Within vdW-DF, CdMgGe2P4 (I-4) (+2.4% biaxial strain in the (001) plane) is found to have a calculated energy band gap of 1.28 eV.
Within PBEsol, MoNbN2 (P-3m1) is found to have a formation energy from the elements of -0.92 eV per atom.
Within MACE-MPA-0 (machine-learned potential), TiTaSi (Pnma) is found to have a formation energy from the elements of -0.59 eV per atom.
HfSSe (P3m1) (+1.5% biaxial strain in the (0001) plane, other dimensions held) was studied in LDA (remark: without LO-TO splitting), where its ω_max(Γ) equals 295 cm^-1.
Experiment gives BN (hexagonal (layered), P63/mmc) a smallest direct gap of 6.42 eV (film, 300 K, photocurrent excitation spectroscopy). w-BN (+2% uniaxial strain along [0001]) was studied in PBE0@PBE, where its calculated smallest valence-to-conduction band gap at the same k-point equals 10.28 eV.
AlFeBi2O6 (R3) was studied in SCAN (remark: doubtful: it includes the strain energy of another functional's geometry), where its formation energy from the elements equals -1.83 eV per atom.
A sheet of VSe2 (on the lattice of VS2) was studied in PBE (remark: doubtful), where its density of electronic states g(E) within roughly 0.2 eV on either side of the Fermi level equals 0.331 states/eV per atom and its DOS spin polarization near EF equals -2.15 %.
InGaAl2Sb4 (P3m1) (-2% biaxial strain in the (0001) plane) was studied in PBEsol (remark: doubtful: the gap is so narrow that the bands may be crossed or inverted), where its calculated energy band gap equals 0.08 eV.